DFT results

crystal, space group, system, functional, remark, result, lab value
MnNiS2, Imma, -, DFT-LDA, -, volumetric mass density 5.669 g/cm³; mean NN distance 2.331 angstrom; lattice parameter a 6.646 angstrom; length of lattice vector b 9.405 angstrom; unit-cell parameter c 6.664 angstrom, -
orthorhombic Ag1 Co1, Cmmm, -, PET-OMat-S (machine-learned potential), -, lowest optical-branch frequency at the BZ center (negative for an imaginary mode) -58.86 cm⁻¹, -
tetragonal Mg1 Pd1, P4/mmm, -, DFT (PBEsol), -, average DOS within approximately ±0.2 eV of the Fermi level 0.283 states/eV per atom; mean magnitude of the group velocity on the Fermi surface 8.328 10⁵ m/s; G_VRH 37.74 GPa; E_VRH 101.3 GPa; elastic tensor component C11 149.1 GPa; elastic tensor component C12 73.34 GPa, -
rhombohedral C1 Si1 Sn2, R3m, -, TPSS, -, average DOS within approximately ±0.2 eV of the Fermi level 0.204 states/eV per atom; mean magnitude of the group velocity on the Fermi surface 3.941 10⁵ m/s, -
orthorhombic Al4 Mo1 Ti1, Amm2, "(010) biaxial strain, ε = +1%", DFT (PBEsol), -, average DOS within approximately ±0.2 eV of the Fermi level 0.648 states/eV per atom; energy relative to the unstrained structure 1.708 meV atom⁻¹; average in-plane stress (tensile positive) 1.883 GPa, -
MnZnTiO4, Imma, "+1.5% uniaxial strain along [001], other dimensions held", DFT (PBE), -, average DOS within approximately ±0.4 eV of the Fermi level 0.304 states/eV per atom; near-EF spin polarization 48.01 %; maximum local spin moment 3.850 μB; energy relative to the unstrained structure 1.243 meV atom⁻¹; σ_uniaxial (tensile > 0) 3.048 GPa, -
monoclinic Al4 O8 Sn1, C2/m, "(001) biaxial strain, ε = +0.75%", SevenNet-0 (machine-learned potential), -, mean atomic volume 11.0 Å3/atom, -
BiSbSeTe2, -, sheet, HSE06 hybrid DFT, -, computed band gap 1.06 eV, -
layered perovskite K2MnF4, -, uniaxial strain ε = -0.75% along [110], PBEsol+U, -, magnetization M 0.00 μB/atom, -
orthorhombic Co1 Fe1 Ni1 Pt1, Pmmm, at a pressure of 6 GPa, DFT (PBE), -, mean atomic volume 12.1 Å3/atom, -
zinc-blende SiGe, F-43m, -, DFT (PBE), doubtful: it includes the strain energy of another functional's geometry, formation energy from the elements 0.03 eV atom⁻¹, -
hexagonal Ga1 N1, P63/mmc, at a pressure of 3 GPa, DFT-LDA, -, mean atomic volume 13.5 Å3/atom, Ga1 N1 (P63mc) at ambient pressure: volume 11.52 Å³/atom (diffraction)
Bi1 Ga2 Sb3 Te9, -, "2D form, same cell size and shape as InGa2Sb3Te9", DFT (PBEsol), -, computed smallest valence-to-conduction band gap at the same k-point 0.222 eV, -
MoFe6Co, P-6m2, -, vdW-DF-cx, -, mean atomic volume 10.7 Å3/atom, -
cubic Ca1 O6 Sr1 Ti2, Fm-3m, -, rigid-ion Morse (force field), -, isotropic aggregate VP 8.245 km/s; polycrystalline shear wave velocity 4.718 km/s; elastic Debye temperature θD 686.5 K, -
WMoP3Sb, Cm, -, PET-MAD-S 1.6 (machine-learned potential), -, mean atomic volume 16.5 Å3/atom, -
alpha-quartz SiO2, P3221, "(0001) biaxial strain, ε = +1%", r2SCAN meta-GGA, -, energy relative to the unstrained structure 0.346 meV atom⁻¹; average in-plane stress (tensile positive) 0.883 GPa, -
PbBi2ZrO6, I-42m, -, SevenNet-l3i5 (machine-learned potential), -, formation energy from the elements -1.44 eV atom⁻¹, -
trigonal Cu5 Mo2 Ti3, P3m1, at a pressure of 10 GPa, EAM (force field), -, mean atomic volume 13.9 Å3/atom, -
cubic Co, Fm-3m, -, PET-OMat-S (machine-learned potential), -, bulk elastic modulus 169 GPa, bulk modulus 187 GPa (fcc)
monoclinic C1 O6 Si2, C2, -, DFT (PBEsol), -, bulk elastic modulus 80 GPa, -
Nb6CN5, C2/m, -, PET-OMAD-S (machine-learned potential), -, G_VRH 138.5 GPa; E_VRH 358.8 GPa; ν_VRH 0.295; isotropic aggregate VP 7.577 km/s; polycrystalline shear wave velocity 4.083 km/s; elastic Debye temperature θD 616.8 K, -
rhombohedral As1 In5 P4, R3m, "(0001) biaxial strain, ε = -3%", MACE-MPA-0 (machine-learned potential), -, energy relative to the unstrained structure 20.37 meV atom⁻¹; average in-plane stress (tensile positive) -4.116 GPa, -
monoclinic Ag2 Pd1 Sn1, Pm, -, DFT (PBEsol), -, shortest Sn nearest-neighbour distance 2.813 angstrom; maximum first-shell Sn–neighbour separation r_max 3.115 angstrom, -
monoclinic Al2 N3 Sc1, Cm, -, DFT (PBEsol), doubtful: it includes the strain energy of another functional's geometry, formation energy from the elements -1.49 eV atom⁻¹, -
RbOs2O6 β-pyrochlore, -, uniaxial strain ε = -1.5% along [001], DFT (PBEsol), -, mean atomic volume 14.4 Å3/atom, "unstrained RbOs2O6 (Fd-3m): volume 14.37 Å³/atom (300 K, diffraction)"
TiNbCu4, Amm2, -0.5% biaxial strain in the (001) plane, r2SCAN meta-GGA, -, average DOS within approximately ±0.2 eV of the Fermi level 0.527 states/eV per atom; energy relative to the unstrained structure 0.535 meV atom⁻¹; average in-plane stress (tensile positive) -1.061 GPa, -
zinc-blende ZnS, F-43m, -, HSE06@PBE, -, computed band gap 3.42 eV, "band gap 3.84 eV (β, zincblende)"
alpha-MoCl3, -, "(001) biaxial strain, ε = -3.6%", DFT-LDA, -, maximum local spin moment 1.369 μB, -
orthorhombic Mg1 S1 Se1 Zn1, Pmm2, uniaxial strain ε = +2% along [001], DFT (PBE), without LO-TO splitting, top zone-centre optical mode 324 cm⁻¹, -
orthorhombic Hg2 Mg1 S3, Pmn21, -, DFT-LDA, -, hole effective mass mh* harmonically averaged over directions 0.396 m_e, -
rock-salt LiH, -, uniaxial strain ε = +1.6% along [111], DFT (PBEsol), -, energy relative to the unstrained structure 0.415 meV atom⁻¹; σ_uniaxial (tensile > 0) 1.618 GPa, -